Computed values

We ran PBEsol on intermetallic TiRuNiAl (space group P4mm) (remark: doubtful) and found that its c-axis Drude plasma frequency is 1.600 eV and its ρλ along the c-axis is 102.3 10⁻¹⁶ Ω m².
We ran PBE+D3(BJ) on InSb$_{3}$Se$_{6}$ (space group R3m) and found that its cell volume per atom is 25.9 Å³ per atom.
When Mg$_{4}$Hf$_{2}$SiGeN$_{8}$ (space group P1) is calculated with PBEsol, the CBM effective mass is 0.32 m₀.
When vacancy-ordered double perovskite K$_{2}$SnBr$_{6}$ (space group Fm-3m) (-0.75% biaxial strain in the (001) plane) is calculated with MACE-MPA-0+D3(BJ) (machine-learned potential), the cell volume per atom is 32.3 Å³ per atom.
We ran PBE on the scandium gallium nitride ScGa$_{3}$N$_{4}$ (space group P-6m2) (at 6 GPa) and found that its a-axis lattice constant is 3.450 Å, its lattice parameter c is 8.952 Å, its D$_{calc}$ is 5.583 g/cm³, its nearest-neighbor distance averaged over all atoms is 1.992 Å, its minimum first-shell distance around N is 1.992 Å and its distance from N to its farthest first-shell neighbor is 2.288 Å.
When GeSiO$_{4}$ (space group Pc) (+1.5% biaxial strain in the (001) plane) is calculated with PBE0@PBE, the theoretical E$_{g}$ is 7.38 eV.
When spinel CuGa$_{2}$O$_{4}$ (space group Fd-3m) is calculated with PBE, the net spin moment is 0.14 μB per atom.
When the titanium nitride TiN is calculated with LDA, the electronic DOS in a window of about ±0.2 eV centered on the Fermi energy is 0.385 states/eV per atom, the ⟨v$_{F}$⟩ is 7.602 10⁵ m/s, the isotropic shear modulus μ (Hill approximation) is 214.2 GPa, the E$_{VRH}$ is 526.9 GPa, the elastic constant C$_{11}$ is 696.5 GPa and the elastic constant C$_{12}$ is 140.2 GPa. As measured, it has a shear modulus of 176.2 GPa, a Young's modulus of 440 GPa, a C11 of 625 GPa (cubic) and a C12 of 165 GPa (cubic).
We ran PBEsol on Ni5Ge3 (space group C2/c) (-1% uniaxial strain along [001]) and found that its a-axis lattice constant is 10.70 Å, its cell length b is 6.670 Å, its lattice parameter c is 6.223 Å, its D$_{calc}$ is 8.881 g/cm³, its nearest-neighbor distance averaged over all atoms is 2.361 Å and its minimum first-shell distance around Ni is 2.331 Å.
When Al2AsSb (space group P-4m2) is calculated with PBE, the electronic DOS in a window of about ±0.2 eV centered on the Fermi energy is 0.378 states/eV per atom.
We ran LDA on the aluminum indium nitride Al$_{3}$InN$_{4}$ (space group Pm-3m) (-1% uniaxial strain along [110]) (remark: without LO-TO splitting) and found that its highest phonon wavenumber at q = 0 (without LO–TO splitting) is 772 1/cm.
When BPO$_{4}$ (space group P1) is calculated with PET-MAD-S 1.6 (machine-learned potential), the cell volume per atom is 10.0 Å³ per atom. Experimentally, BPO4 (P3121) has a volume of 9.48 Å³/atom (diffraction).